| crystal | space group | system | functional | result | experimental value |
|---|---|---|---|---|---|
| monoclinic TiTaNbC$_3$ | Pm | +3% shear strain between [001] and [100] | DFT-PBEsol | density of states within about 0.4 eV of the Fermi level 0.320 states/eV per atom; energy relative to the unstrained cell 7.636 meV/atom; shear stress 7.561 GPa | - |
| orthorhombic MnS$_2$ | Pnma | - | DFT-PBEsol | volume 15.6 Å³/atom | MnS2 (Pa-3): volume 18.76 Å³/atom (diffraction) |
| Ba2LaAg3O7 | Pmmm | - | DFT-PBEsol | density of states within about 0.4 eV of the Fermi level 0.203 states/eV per atom | - |
| La4Ni3O8 | I4/mmm | +2% biaxial strain in the (100) plane, other dimensions held | MACE-MPA-0 (machine-learned potential) | energy relative to the unstrained cell 4.819 meV/atom; mean in-plane stress, positive in tension 2.904 GPa | - |
| tetragonal YScN$_2$ | P4/mmm | -3% uniaxial strain along [100] | DFT-PBE | volume 13.0 Å³/atom | - |
| tetragonal ordered Hf$_{0.75}$Zr$_{0.25}$O$_2$ | P$\bar{4}$m2 | +1% biaxial strain in the (110) plane | DFT-PBE | strain normal to the (110) plane -0.395 % | - |
| cubic MoRu$_2$Al | Fm$\bar{3}$m | - | DFT-PBEsol | lattice constant a 6.055 Å; density 9.724 g/cm³; mean distance to the nearest neighbour 2.622 Å | - |
| tetragonal ScTaFe$_3$Pt$_3$ | P$\bar{4}$m2 | - | DFT (LDA) | density of states within about 0.2 eV of the Fermi level 0.691 states/eV per atom; spin polarisation near the Fermi level -83.26 %; largest spin moment on one atom 2.213 μB | - |